First-principles data

When Ba₆NiZn [P-31c, no. 163] is calculated with DFT (r2SCAN), the formation energy from the elements is 0.00 eV atom⁻¹.
We ran hybrid DFT (HSE06) on Ba2BiSnS5 [Cmc21] and found that its calculated Eg is 0.00 eV.
We ran DFT (r2SCAN) on H₄Na₂Pt [I4/mmm, no. 139] and found that its occupation n_5d per Pt atom is 9.1, its DOS-weighted average of E − E_VBM over occupied Pt 5d states is -1.19 eV, its occupation n_1s per H atom is 1.3 and its DOS-weighted average of E − E_VBM over occupied H 1s states is -2.37 eV.
When ScPuCl6 [C2/m] is calculated with r²SCAN+rVV10, the conduction-band effective mass along the [10−1] axis is 3.3 m_e.
We ran DFT (r2SCAN) on AlMg₃ [Pm-3m, no. 221] and found that its density of states at the Fermi level is 0.37 per eV per atom.
As measured, In2S3 (R-3c) has a volume of 21.83 Å³/atom (diffraction). We ran r²SCAN+rVV10 on In₂S₃ [Imm2, no. 44] and found that its average volume per atom is 25.9 Å³ per atom.
We ran r²SCAN+U+rVV10 on BaCl₆CrCs [P312, no. 149] and found that its depth of the other spin channel's band edge below the valence band maximum is 0.15 eV and its opposite-spin conduction band edge above the CBM is 1.34 eV.
When LiPaI6 [C2] is calculated with r²SCAN with spin–orbit coupling, the r2SCAN Eg w/ SOC is 1.26 eV.
When C₁₃H₁₄ClN₃O₃Pt [P-1, no. 2] is calculated with r²SCAN+rVV10, the distance to the convex hull is 241 meV atom⁻¹, the cohesive energy per atom is 4.89 eV atom⁻¹, the density ρ is 2.40 g/cm^3 and the formation enthalpy with spin-orbit coupling is -0.221 eV atom⁻¹.
We ran DFT (r2SCAN) on La₆PtRh₂Ru [R3, no. 146] and found that its formation energy from the elements is -0.66 eV atom⁻¹.
When SrAuAl [P213] is calculated with DFT (r2SCAN), the free-carrier plasma frequency is 2.52 eV, the RMS Fermi velocity is 5.32 ×10⁵ m/s and the product of electrical resistivity ρ and carrier mean free path λ is 44.0 ×10⁻¹⁶ Ω m².
We ran DFT (r2SCAN) on AlPSZn [R3m, no. 160] and found that its formation energy from the elements is -0.87 eV atom⁻¹.